DFT results

MnCo$_8$Ni (#156)
functional: PBEsol
remark: doubtful
density of states within about 0.2 eV of the Fermi energy: 1.114 states/eV per atom
spin polarization near E$_F$: -28.50 %
maximum spin magnetic moment on a single atom: 1.596 μB

CaY (#221)
functional: PBE
density of states within about 0.2 eV of the Fermi energy: 1.674 states/eV per atom
average Fermi velocity: 2.335 10⁵ m/s
VRH shear modulus G: 12.61 GPa
aggregate Young's modulus Y (VRH): 32.86 GPa
C$_{11}$: 33.43 GPa
C$_{12}$: 25.01 GPa

Fe$_2$PdPt (#156)
functional: r2SCAN
density of states within about 0.2 eV of the Fermi energy: 0.787 states/eV per atom
average Fermi velocity: 3.864 10⁵ m/s
spin polarization near E$_F$: -61.13 %
maximum spin magnetic moment on a single atom: 3.073 μB

HgTiPt2 (Fm-3m)
functional: r2SCAN
density of states within about 0.2 eV of the Fermi energy: 0.607 states/eV per atom
average Fermi velocity: 5.160 10⁵ m/s

CaHg$_2$Sb$_2$ (#139), under 4 GPa
functional: PBEsol
density of states within about 0.2 eV of the Fermi energy: 0.464 states/eV per atom

PbGeAs$_2$ (#156)
functional: r2SCAN+D3(BJ)
density of states within about 0.2 eV of the Fermi energy: 0.101 states/eV per atom

ZrVN$_2$ (#166), in the unit cell of ZrTiN$_2$
functional: r2SCAN
density of states within about 0.2 eV of the Fermi energy: 0.535 states/eV per atom
average Fermi velocity: 4.211 10⁵ m/s

Mg$_4$VN$_4$ (#215), -2.4% (001) biaxial strain
functional: r2SCAN+rVV10
density of states within about 0.2 eV of the Fermi energy: 0.295 states/eV per atom
spin polarization near E$_F$: 100 %
maximum spin magnetic moment on a single atom: 1.075 μB

Zr$_5$Al$_2$C$_3$ (#166), -2.4% uniaxial deformation along [0001]
functional: PBE
density of states within about 0.2 eV of the Fermi energy: 0.279 states/eV per atom

Bi$_2$CoNiO$_6$ (#99)
functional: rev-vdW-DF2
density of states within about 0.2 eV of the Fermi energy: 0.464 states/eV per atom
spin polarization near E$_F$: -39.64 %
maximum spin magnetic moment on a single atom: 0.755 μB

NbN (#186)
functional: r2SCAN
density of states within about 0.2 eV of the Fermi energy: 0.266 states/eV per atom
average Fermi velocity: 3.417 10⁵ m/s

Au$_3$Sn (#225)
functional: WC
density of states within about 0.2 eV of the Fermi energy: 0.198 states/eV per atom

Fe2Co3Ni3 (Pmmm), +2.4% uniaxial strain along [100]
functional: PBE
density of states within about 0.2 eV of the Fermi energy: 0.849 states/eV per atom
spin polarization near E$_F$: -63.96 %
maximum spin magnetic moment on a single atom: 2.712 μB
ΔE vs. the undeformed cell: 2.644 meV/atom
uniaxial stress (+ tensile, − compressive): 3.461 GPa

SrPbSn2Se6 (P4/mmm)
functional: LDA
density of states within about 0.2 eV of the Fermi energy: 0.431 states/eV per atom

NiPt (#166)
functional: PBEsol
density of states within about 0.2 eV of the Fermi energy: 1.428 states/eV per atom
average Fermi velocity: 3.410 10⁵ m/s
spin polarization near E$_F$: -65.96 %
maximum spin magnetic moment on a single atom: 0.757 μB
experiment: Ni0.5Pt0.5 (alloy, Fm-3m): ordered moment 0.28 μB (for Ni, magnetic diffuse neutron scattering)

SnReS2Se2 (P3m1), +1% biaxial strain in the (0001) plane
functional: PBE+D3(BJ)
density of states within about 0.2 eV of the Fermi energy: 0.419 states/eV per atom
ΔE vs. the undeformed cell: 2.201 meV/atom
average of the two in-plane principal stresses (tension taken as positive): 1.929 GPa

hexagonal WC (#187)
functional: PBE
density of states within about 0.2 eV of the Fermi energy: 0.146 states/eV per atom

FeAl (#221)
functional: r2SCAN
density of states within about 0.2 eV of the Fermi energy: 1.025 states/eV per atom
average Fermi velocity: 3.214 10⁵ m/s
spin polarization near E$_F$: -81.46 %
maximum spin magnetic moment on a single atom: 0.863 μB
experiment: ordered moment 0 μB (for Fe)

TiVS3Se (P3m1), on the lattice of TiMoS3Se
functional: r2SCAN+rVV10
density of states within about 0.2 eV of the Fermi energy: 0.144 states/eV per atom
spin polarization near E$_F$: -17.27 %
maximum spin magnetic moment on a single atom: 1.058 μB

NaAgH2O2 (Pm)
functional: PBE
density of states within about 0.2 eV of the Fermi energy: 0.044 states/eV per atom

Mn$_2$NCl (#156), (0001) in-plane biaxial strain of +2.4%, no out-of-plane cell relaxation
functional: PBE
density of states within about 0.2 eV of the Fermi energy: 0.594 states/eV per atom
average Fermi velocity: 1.765 10⁵ m/s
spin polarization near E$_F$: 21.59 %
maximum spin magnetic moment on a single atom: 3.301 μB
ΔE vs. the undeformed cell: 15.60 meV/atom
average of the two in-plane principal stresses (tension taken as positive): 7.560 GPa

TiMo$_2$CN$_2$ (#164), in the unit cell of TiNb$_2$CN$_2$
functional: PBE
density of states within about 0.2 eV of the Fermi energy: 0.546 states/eV per atom

VMoN2 (P-6m2)
functional: rSCAN
density of states within about 0.2 eV of the Fermi energy: 0.393 states/eV per atom
average Fermi velocity: 3.802 10⁵ m/s

Sc$_2$TaVAl$_2$As$_2$ (#6)
functional: PBEsol
density of states within about 0.2 eV of the Fermi energy: 0.368 states/eV per atom

Au$_3$In$_4$Sn$_2$ (#164), +2.25% uniaxial deformation along [0001]
functional: PBEsol
density of states within about 0.2 eV of the Fermi energy: 0.367 states/eV per atom
ΔE vs. the undeformed cell: 2.436 meV/atom
uniaxial stress (+ tensile, − compressive): 1.429 GPa

alpha-WP$_2$, -1.5% (001) biaxial strain
functional: r2SCAN+rVV10
density of states within about 0.2 eV of the Fermi energy: 0.231 states/eV per atom

Hf$_3$VCN$_3$ (#107), in the unit cell of Hf$_3$ZrCN$_3$
functional: PBE
density of states within about 0.2 eV of the Fermi energy: 0.484 states/eV per atom

AgInAu2Sn (P3m1)
functional: r2SCAN
density of states within about 0.2 eV of the Fermi energy: 0.326 states/eV per atom

Co$_3$Ag (#47)
functional: r2SCAN
density of states within about 0.2 eV of the Fermi energy: 0.895 states/eV per atom
average Fermi velocity: 3.452 10⁵ m/s
spin polarization near E$_F$: -69.05 %
maximum spin magnetic moment on a single atom: 1.933 μB

TaW$_4$ (#12)
functional: PBEsol
density of states within about 0.2 eV of the Fermi energy: 0.379 states/eV per atom
polarization-averaged intraband plasma energy: 7.046 eV
orientationally averaged ρλ figure of merit: 9.452 10⁻¹⁶ Ω m²

NbMoN (#156)
functional: PW91
density of states within about 0.2 eV of the Fermi energy: 0.606 states/eV per atom
average Fermi velocity: 5.433 10⁵ m/s

NaCl-type ScBi, +1% uniaxial deformation along [111]
functional: PBEsol
density of states within about 0.2 eV of the Fermi energy: 0.199 states/eV per atom
average Fermi velocity: 6.437 10⁵ m/s
ΔE vs. the undeformed cell: 0.493 meV/atom
uniaxial stress (+ tensile, − compressive): 0.608 GPa